* ordered GaTe0.5Se0.125S0.375 (Pm, no. 6): EV93 calculated largest energy gap near the Fermi level 1.031 eV, calculated ε(lowest unoccupied) − ε(highest occupied) 1.031 eV
* aluminium trichloride (AlCl3) (R-3, no. 148), neutral interstitial lithium, 32-atom cell: HSE06+D3(BJ) calculated largest energy gap near the Fermi level 6.679 eV, calculated ε(lowest unoccupied) − ε(highest occupied) 0.000 eV
* VRbOBr4 (C2, no. 5): TPSSh (remark: doubtful) calculated largest energy gap near the Fermi level 1.597 eV
* silver aluminum ditelluride (AgAlTe2) (I-42d, no. 122), arsenic substituting for aluminum, 1 in 8: DD-RSH-CAM calculated largest energy gap near the Fermi level 1.833 eV, calculated ε(lowest unoccupied) − ε(highest occupied) 1.833 eV; vs observed: undoped AgAlTe2 (chalcopyrite, I-42d): band gap = 2.27 eV (direct)
* cubic K2SiH6 (Fm-3m), O substituting for H, 1 in 24: DD-RSH-CAM calculated largest energy gap near the Fermi level 3.002 eV, calculated ε(lowest unoccupied) − ε(highest occupied) 1.328 eV, net spin magnetisation per cell 1 μB, maximum spin magnetic moment on a single atom 0.129 μB
* calcium manganese oxide (Ca3Mn2O7) (Cmc21, no. 36): r2SCAN meta-GGA (remark: not the ground state; doubtful) calculated largest energy gap near the Fermi level 1.020 eV, calculated ε(lowest unoccupied) − ε(highest occupied) 1.020 eV; vs observed: band gap = 1.29 eV (polycrystal, 295 K, diffuse reflectance)
* SnGe4O9 (C2, no. 5), neutral interstitial tin, 28-atom cell: HSE06 hybrid DFT calculated largest energy gap near the Fermi level 1.220 eV, calculated ε(lowest unoccupied) − ε(highest occupied) 0.541 eV
* magnesium lead tin selenide (MgPb3Sn2Se6) (P3m1, no. 156), neutral magnesium-on-tin antisite (site 1 of 2), 36-atom cell: HSE06 hybrid DFT calculated largest energy gap near the Fermi level 0.820 eV, calculated ε(lowest unoccupied) − ε(highest occupied) 0.820 eV